Computed values

Task: estimate the DFT-r2SCAN result for rhombohedral SrCaPt3Zn [R3m] (under an applied pressure of 15 GPa) (remark: without LO-TO splitting).
Answer: highest zone-center phonon frequency 282 cm⁻¹

Q: What does HSE06+D3(BJ) give for triclinic TlIn3H4Se4 [P1] (remark: without LO-TO splitting)?
A: The highest zone-center phonon frequency is 4288 cm⁻¹.

Task: estimate the DFT-HSE06 result for hexagonal Ta3Te4 [P6_3/m] (remark: without LO-TO splitting).
Answer: highest zone-center phonon frequency 215 cm⁻¹

Q: What does PET-OMat-S (machine-learned potential) give for hexagonal Pt5In [P-62m] (under biaxial strain of +1.6% in the (0001) plane) (remark: without LO-TO splitting)?
A: The highest zone-center phonon frequency is 176 cm⁻¹.

Task: estimate the DFT (LDA) result for trigonal Bi4Sb2Se3 [P-3m1] (remark: without LO-TO splitting).
Answer: highest zone-center phonon frequency 156 cm⁻¹

Q: What does DFT-PBEsol give for orthorhombic In3AlP3Sb [Pmm2] (under biaxial strain of +2% in the (100) plane) (remark: without LO-TO splitting)?
A: The highest zone-center phonon frequency is 364 cm⁻¹.

Task: estimate the HISS result for rhombohedral Ba2ZnAl [R3m] (remark: without LO-TO splitting).
Answer: highest zone-center phonon frequency 191 cm⁻¹

In the lab, unstrained SnS2 (P-3m1) shows a highest zone-centre phonon of 339 cm⁻¹ (single crystal, room-temperature far-infrared reflectivity).
Q: What does r²SCAN+D3(BJ) give for rhombohedral SnS2 [R-3m] (under biaxial strain of +0.8% in the (0001) plane) (remark: without LO-TO splitting)?
A: The highest zone-center phonon frequency is 356 cm⁻¹.

Q: What does PET-MAD-S 1.6 (machine-learned potential) give for hexagonal W3Te4 [P6_3/m] (remark: without LO-TO splitting)?
A: The highest zone-center phonon frequency is 208 cm⁻¹.

Q: What does SevenNet-l3i5 (machine-learned potential) give for tetragonal Ta2CuAl [I4/mmm] (remark: without LO-TO splitting)?
A: The highest zone-center phonon frequency is 356 cm⁻¹.

Task: estimate the PET-MAD-S 1.6 (machine-learned potential) result for AgHg2InSe4 [I-42m] (-3% biaxial strain in the (001) plane, other dimensions held) (remark: without LO-TO splitting).
Answer: highest zone-center phonon frequency 215 cm⁻¹

Task: estimate the DFT-PBEsol result for Y3Sc2InN6 [C2/m] (+2.4% uniaxial strain along [010]) (remark: without LO-TO splitting).
Answer: highest zone-center phonon frequency 599 cm⁻¹